{"formula": "monoclinic SiAs", "case": "at 1.5 GPa", "experiment": "SiAs (C2/m) at ambient pressure: band gap 1.45 eV (powder, diffuse reflectance)", "xc": "rev-vdW-DF2", "calculated lowest direct bandgap [eV]": 0.805}
{"formula": "K2CdBr3Cl", "sg": "Cm", "xc": "DFT-HSE06", "frequency of the highest optical mode at Γ in the computed cell [cm⁻¹]": 219.6, "energy of mixing ΔE_mix (reference states: K2CdBr4 and K2CdCl4, both in space group C2/m) [meV per atom]": 2.178}
{"formula": "ScZrN2", "sg": "C2/m", "xc": "DFT-HSE06", "calculated E_g [eV]": 0.0}
{"formula": "trigonal ordered Sc0.25Ga0.25Al0.5N", "sg": "P3m1, No. 156", "case": "-1.5% uniaxial strain along [0001], other dimensions held", "xc": "r2SCAN0", "calculated E_g [eV]": 5.2}
{"formula": "tetragonal ordered Sr0.5Ca0.5O", "sg": "P4/mmm, No. 123", "case": "at 4 GPa", "xc": "PET-OMAD-S (machine-learned potential)", "remark": "without LO-TO splitting", "top zone-centre optical mode [cm⁻¹]": 386}
{"formula": "orthorhombic ordered Hf0.5Ti0.5Te2", "sg": "Imm2, No. 44", "xc": "DFT-r2SCAN", "crystal density [g/cm^3]": 6.670, "a-axis lattice constant [Å]": 5.635, "b lattice parameter [Å]": 5.636, "c lattice constant [Å]": 11.55}
{"formula": "rhombohedral Ca2Ga4SO7", "sg": "R3m, No. 160", "xc": "SevenNet-0 (machine-learned potential)", "E_f [eV/atom]": -2.0}
{"formula": "cubic Rb2NaZnF6", "sg": "Fm-3m, No. 225", "xc": "DFT-PBEsol", "remark": "without LO-TO splitting", "top zone-centre optical mode [cm⁻¹]": 442}
{"formula": "Cu3Si", "sg": "P63/mmc", "experiment": "Cu3Si (phase not stated): resistivity 53 μΩ cm (film, 293 K)", "xc": "DFT-r2SCAN", "phonon-limited basal-plane resistivity at 300 K [uOhm cm]": 6.475, "c-axis resistivity due to electron-phonon scattering at 300 K [uOhm cm]": 5.484, "dimensionless electron–phonon coupling λ_el-ph": 0.280, "300 K electron mean free path [nm]": 14.93}
{"formula": "tetragonal Ag3Au2Zn", "sg": "P4/mmm, No. 123", "xc": "DFT-PBEsol", "frequency of the lowest Γ-point optical mode (negative values denote imaginary frequencies) [cm⁻¹]": 63.54}
{"formula": "triclinic ordered CuHgScTe0.5S2.5", "sg": "P1, No. 1", "xc": "WC", "calculated lowest direct bandgap [eV]": 0.553}
{"formula": "Tl3CO3F", "sg": "P63/m", "experiment": "Tl3CO3F (P21/m): volume 18.27 Å³/atom (diffraction)", "xc": "DFT-r2SCAN", "cell volume per atom [Å³/atom]": 18}